According to hybrid DFT (HSE06), F6 Hg1 Na1 Rb2 in I4/mmm has a calculated direct band gap of 1.40 eV and a calculated SOC-corrected band gap of 1.35 eV. According to r²SCAN+U, K2 O12 Ta1 U3 in C2/m has a calculated direct band gap of 1.48 eV and a calculated SOC-corrected band gap of 1.13 eV. At the r²SCAN+rVV10 level, CsGaSe2-mC64 in C2/c shows a calculated direct band gap of 2.43 eV. At the hybrid DFT (HSE06) level, C9H9N3O6 in P-1 shows a calculated direct band gap of 3.44 eV and a calculated SOC-corrected band gap of 3.42 eV. At the hybrid DFT (HSE06) level, Ag2 S1 Se3 Tl2 in C2 shows a calculated direct band gap of 0.15 eV, a calculated SOC-corrected band gap of 0.11 eV and a calculated lowest direct energy gap with spin–orbit effects of 0.11 eV. At the hybrid DFT (HSE06) level, C22H24N2O18 in P-1 shows a calculated direct band gap of 4.15 eV and a calculated SOC-corrected band gap of 4.15 eV. According to DFT (r2SCAN), Cs3 O8 P2 Tm1 in P-3m1 (remark: 4f levels left out) has a calculated direct band gap of 5.87 eV. At the hybrid DFT (HSE06) level, LaScS3 in Pnma shows a calculated direct band gap of 2.79 eV and a calculated SOC-corrected band gap of 2.78 eV. According to hybrid DFT (HSE06), Fe1 Ni1 Se4 in P21/c has a calculated direct band gap of 1.78 eV. According to hybrid DFT (HSE06), Br2 Ca3 O4 Si1 in P-1 has a calculated direct band gap of 5.75 eV and a calculated SOC-corrected band gap of 5.70 eV. According to hybrid DFT (HSE06), F6 Hg1 Ni2 in P-31m has a calculated direct band gap of 3.78 eV and a calculated SOC-corrected band gap of 3.64 eV. According to hybrid DFT (HSE06), Ca1 Na1 O4 V1 in Cmcm has a calculated direct band gap of 5.34 eV and a calculated SOC-corrected band gap of 5.31 eV. According to hybrid DFT (HSE06), Ag1 As2 O8 Sr2 in C2/m has a calculated direct band gap of 2.36 eV. According to hybrid DFT (HSE06), Be1 K2 O10 Si4 in P21/c has a calculated direct band gap of 6.59 eV and a calculated SOC-corrected band gap of 6.57 eV. According to hybrid DFT (HSE06), Co1 S3 U1 in Pnma has a calculated direct band gap of 0.67 eV. According to hybrid DFT (HSE06), In5 Li1 O8 in F-43m has a calculated direct band gap of 2.47 eV and a calculated SOC-corrected band gap of 2.47 eV. According to hybrid DFT (HSE06), Ce4 Mn4 O11 in Pm has a calculated direct band gap of 1.85 eV. According to hybrid DFT (HSE06), Bi2 Ir1 O6 Sr1 in P21/c has a calculated direct band gap of 1.39 eV. At the hybrid DFT (HSE06) level, As2 K2 Na1 Tl1 in Ibam shows a calculated direct band gap of 0.96 eV, a calculated SOC-corrected band gap of 0.89 eV and a calculated lowest direct energy gap with spin–orbit effects of 0.89 eV. At the r²SCAN+rVV10 level, C18H13BrSe in P-1 shows a calculated direct band gap of 2.63 eV. At the hybrid DFT (HSE06) level, Br8 Na1 Sn2 Y1 in P2/m shows a calculated direct band gap of 3.39 eV, a calculated SOC-corrected band gap of 3.28 eV and a calculated lowest direct energy gap with spin–orbit effects of 3.29 eV. According to hybrid DFT (HSE06), Ca2BN2Cl in R-3m has a calculated direct band gap of 4.58 eV and a calculated SOC-corrected band gap of 4.25 eV. In experiments on Ca2BN2Cl (Pnma), the band gap is 3.99 eV (powder, diffuse reflectance). According to hybrid DFT (HSE06), Be2 Cl8 K2 Sr1 in R-3m has a calculated direct band gap of 6.53 eV and a calculated SOC-corrected band gap of 6.43 eV. According to hybrid DFT (HSE06), Cl2 I4 K2 Ti1 in C2/m has a calculated direct band gap of 1.75 eV, a calculated SOC-corrected band gap of 1.67 eV and a calculated lowest direct energy gap with spin–orbit effects of 1.70 eV. According to hybrid DFT (HSE06), Nb3 S6 Sc1 in P6322 has a calculated direct band gap of 1.18 eV and a calculated SOC-corrected band gap of 0.72 eV. According to hybrid DFT (HSE06), O9 Sb2 Si3 in P63/m has a calculated direct band gap of 5.75 eV, a calculated SOC-corrected band gap of 5.45 eV and a calculated lowest direct energy gap with spin–orbit effects of 5.71 eV. At the hybrid DFT (HSE06) level, C8H9NO3 in P-1 shows a calculated direct band gap of 3.48 eV and a calculated SOC-corrected band gap of 3.48 eV. At the r²SCAN+rVV10 level, C20H15N2OP in P-1 shows a calculated direct band gap of 2.71 eV. At the hybrid DFT (HSE06) level, In1 O6 Ru2 in P-3m1 shows a calculated direct band gap of 1.04 eV. At the hybrid DFT (HSE06) level, LaAlIrO6 in P-31c shows a calculated direct band gap of 2.01 eV. At the DFT (r2SCAN) level, B4 Cd3 O12 Pb3 in P63/m shows a calculated direct band gap of 3.07 eV and a calculated SOC-corrected band gap of 2.97 eV. At the hybrid DFT (HSE06) level, Bi1 Br6 Np1 in C2/m shows a calculated direct band gap of 2.68 eV.